| Formula | Symmetry | System | Functional | Result | lab value |
|---|---|---|---|---|---|
| CaH$_2$O$_2$ | P$\bar{3}$m1 | - | r²SCAN | bulk modulus B 38 GPa | bulk modulus 32.4 GPa (trigonal portlandite (brucite group), single crystal, Brillouin spectroscopy) |
| zinc-blende BeS | F$\bar{4}$3m | - | r²SCAN+rVV10 | magnetic moment 0.00 Bohr magnetons per atom | - |
| V3GaSi5 | P3121 | (03-31) surface | r²SCAN | specific surface energy 1.98 J m-2 | - |
| Ba9Bi2Te6 | P21/c | - | HSE | calculated band gap 1.22 eV | - |